DFT results

cubic Laves phase LaIr2, -4.5% biaxial strain in the (001) plane | GGA-PBE | average volume per atom 19 Å³ per atom [measured: unstrained LaIr2 (Fd-3m): volume = 18.92 Å³/atom (diffraction)]
InAlPSb (R3m) | LDA (remark: without LO-TO splitting) | maximum zone-center phonon frequency (no LO-TO splitting) 418 cm-1
CaCu5 (P6/mmm) | r²SCAN | DOS near EF (about ±0.2 eV) 0.402 states/eV per atom
Li2HfO3 (C2/m) | GW (G0W0 from PBEsol) | calculated min. direct gap 6.724 eV
Pb2ZrHfO6 (I4mm) | PW91 (remark: doubtful: it includes the strain energy of another functional's geometry) | ΔEf -2.5 eV per atom
Sr2TiMnO6 (Fm-3m) | LDA | a-axis lattice constant 7.592 Å | calculated density 5.678 g/cm3 | ⟨dNN⟩ 2.037 Å | shortest Sr–X distance (X in the first shell) 2.684 Å | longest Sr–neighbour distance in the first coordination sphere 2.684 Å
Pb4MnS2Te3 (C2/m), +3% biaxial strain in the (001) plane, other dimensions held | GGA-PBEsol | magnetic moment 0.5 μ_B/atom
rutile-type RuO2, -2.4% biaxial strain in the (001) plane | r²SCAN | DOS near EF (about ±0.2 eV) 0.452 states/eV per atom
B4 MgS | GGA-PBEsol | VRH shear modulus G 17.66 GPa | modulus of elasticity (Hill average) 48.10 GPa | elastic stiffness coefficient c11 84.75 GPa | elastic stiffness coefficient c12 50.35 GPa | elastic stiffness coefficient c13 44.19 GPa
YNbO4 (Imm2) | GGA-PBEsol | calculated min. direct gap 3.921 eV [measured: YNbO4 (C2/c): band gap = 4.4 eV (transmittance)]
GeSSe, 2D sheet | GGA-PBE | lowest zone-center optical phonon frequency (negative if imaginary) 127.1 cm-1
NaAsNF (R3m) | PET-MAD-S 1.6 (machine-learned potential) | lowest zone-center optical phonon frequency (negative if imaginary) 110.0 cm-1
Pt7Au (Fm-3m) | EAM (force field) | VRH shear modulus G 52.42 GPa | modulus of elasticity (Hill average) 147.6 GPa | elastic stiffness coefficient c11 316.9 GPa | elastic stiffness coefficient c12 242.0 GPa | elastic stiffness coefficient c44 65.69 GPa | Poisson's ratio from the Hill-averaged bulk and shear moduli 0.408
CoNi2Cu (P2/m) | LDA | calculated E_gap 0.0 eV
Li2N2S3O3 (C2), +1% uniaxial strain along [100] | PBE+D3 (remark: doubtful) | hole effective mass (harmonic mean over directions) 1.764 m₀
K2Na3F5 (I4/mmm) | r²SCAN | average volume per atom 15 Å³ per atom
RbMgHBr2 (Pmmm) | PBEsol0 | calculated E_gap 5.8 eV
HfGeO4 (Cmmm), on the lattice of TiGeO4 | GW (G0W0 from PBEsol) | calculated min. direct gap 3.809 eV
SrHfCO (P3m1) | GGA-PBEsol | ΔEf -1.5 eV per atom
1T-VS2, on the lattice of TaS2 | vdW-DF-C09 (remark: without LO-TO splitting) | maximum zone-center phonon frequency (no LO-TO splitting) 367 cm-1 [measured: unstrained VS2 (P-3m1): highest zone-centre phonon = 390 cm⁻¹ (powder, 5 K, far-infrared absorption in a CsI pellet)]
Ga4P3Sb (Cm) | r²SCAN (remark: without LO-TO splitting) | maximum zone-center phonon frequency (no LO-TO splitting) 376 cm-1
ThSn3 (Pm-3m), on the lattice of ThRh3 | r²SCAN | isotropic aggregate VP 6.575 km/s | vt (polycrystal) 3.406 km/s | elastic Debye temperature θD 439.2 K
B2 LuIr (Pm-3m) | GGA-PBEsol (remark: doubtful) | DOS near EF (about ±0.2 eV) 0.200 states/eV per atom | mean Fermi speed 2.328 10⁵ m/s
LiAu3 (Pm-3m) | SevenNet-l3i5 (machine-learned potential) | VRH shear modulus G 19.86 GPa | modulus of elasticity (Hill average) 55.82 GPa | elastic stiffness coefficient c11 123.1 GPa | elastic stiffness coefficient c12 85.78 GPa | elastic stiffness coefficient c44 20.70 GPa | Poisson's ratio from the Hill-averaged bulk and shear moduli 0.405